fcc aluminium / RPBE / mean density of states in a window of roughly ±0.2 eV centred on E_F: 0.392 states/eV per atom / mean carrier speed at the Fermi energy: 14.92 10⁵ m/s / ħω_p (directional average): 12.28 eV / ρ × λ (directional average): 5.182 10⁻¹⁶ Ω m² [measured: plasma energy 15.2 eV (from fit of measured dielectric function to free-electron model, optical), product of resistivity and mean free path 7.6 10⁻¹⁶ Ω m² (single crystal, by Fuchs' model, residual resistivity against thickness)]
Ta2NbCN2 in No. 187 / DFT (PBE) / mean density of states in a window of roughly ±0.2 eV centred on E_F: 0.410 states/eV per atom
CuNi in No. 166, cell parameters taken from PtCu / DFT (PBEsol) (remark: doubtful) / mean density of states in a window of roughly ±0.2 eV centred on E_F: 1.111 states/eV per atom / near-E_F spin polarization: -50.65 %
Al2GaPSb2 in No. 156, cell parameters taken from GaAl2PAs2 / DFT (PBE) / mean density of states in a window of roughly ±0.2 eV centred on E_F: 0.055 states/eV per atom
Nb2TaHfN4 in No. 187 / DFT (PBEsol) / mean density of states in a window of roughly ±0.2 eV centred on E_F: 0.183 states/eV per atom / modulus of rigidity (Hill average): 202.4 GPa / Hill-averaged Young's modulus: 503.8 GPa / elastic constant C11: 612.6 GPa / elastic constant C12: 203.2 GPa / elastic constant C13: 168.1 GPa
TiZr3N4 in P4/mmm / WC / mean density of states in a window of roughly ±0.2 eV centred on E_F: 0.359 states/eV per atom
phi-AgIn2 in I4/mcm, +1% biaxial strain in the (001) plane / DFT (r2SCAN) / mean density of states in a window of roughly ±0.2 eV centred on E_F: 0.393 states/eV per atom / average in-plane normal stress (+ tensile, − compressive): 1.055 GPa
AuLi3 in No. 225, -3% uniaxial strain parallel to [001] / DFT (PBE) / mean density of states in a window of roughly ±0.2 eV centred on E_F: 0.325 states/eV per atom / mean carrier speed at the Fermi energy: 7.485 10⁵ m/s / energy difference ΔE with respect to the unstrained lattice: 0.528 meV per atom / uniaxial normal stress (compression negative): -0.398 GPa
LaAuGe in P63mc, +0.8% uniaxial strain along [0001] / revPBE (remark: doubtful) / mean density of states in a window of roughly ±0.2 eV centred on E_F: 0.283 states/eV per atom
Re2W3 in No. 166 / DFT (PBEsol) / mean density of states in a window of roughly ±0.2 eV centred on E_F: 0.703 states/eV per atom / modulus of rigidity (Hill average): 158.2 GPa / Hill-averaged Young's modulus: 412.0 GPa / elastic constant C11: 567.6 GPa / elastic constant C12: 261.3 GPa / elastic constant C13: 217.1 GPa
NbVN2 in No. 187 / DFT (LDA) / mean density of states in a window of roughly ±0.2 eV centred on E_F: 0.310 states/eV per atom / mean carrier speed at the Fermi energy: 3.323 10⁵ m/s
L21 InCu2Lu, cell parameters taken from ZrCu2In / DFT (PBEsol) / mean density of states in a window of roughly ±0.2 eV centred on E_F: 0.315 states/eV per atom / mean carrier speed at the Fermi energy: 7.192 10⁵ m/s
fluorite-type In2Au, at 2 GPa / LAK / mean density of states in a window of roughly ±0.2 eV centred on E_F: 0.281 states/eV per atom / mean carrier speed at the Fermi energy: 13.18 10⁵ m/s
rock-salt HfC in Fm-3m, +1% biaxial strain in the (110) plane / DFT (PBE) / mean density of states in a window of roughly ±0.2 eV centred on E_F: 0.142 states/eV per atom / ħω_p (directional average): 3.514 eV / ρ × λ (directional average): 27.81 10⁻¹⁶ Ω m² / energy difference ΔE with respect to the unstrained lattice: 4.111 meV per atom / average in-plane normal stress (+ tensile, − compressive): 5.232 GPa
β-Sn in I41/amd / DFT (r2SCAN) / mean density of states in a window of roughly ±0.2 eV centred on E_F: 0.448 states/eV per atom / mean carrier speed at the Fermi energy: 13.26 10⁵ m/s
hexagonal titanium diboride / DFT (PBEsol) / mean density of states in a window of roughly ±0.2 eV centred on E_F: 0.125 states/eV per atom / modulus of rigidity (Hill average): 269.1 GPa / Hill-averaged Young's modulus: 603.4 GPa / elastic constant C11: 674.8 GPa / elastic constant C12: 71.87 GPa / elastic constant C13: 111.2 GPa [measured: shear modulus 263 GPa (isotropic average), Young's modulus 540 GPa (ceramic, density 4.5 g/cm3), C11 690 GPa (single crystal), C12 56.5 GPa (single crystal, 300 K, rectangular parallelepiped resonance), C13 95.25 GPa (single crystal, 300 K)]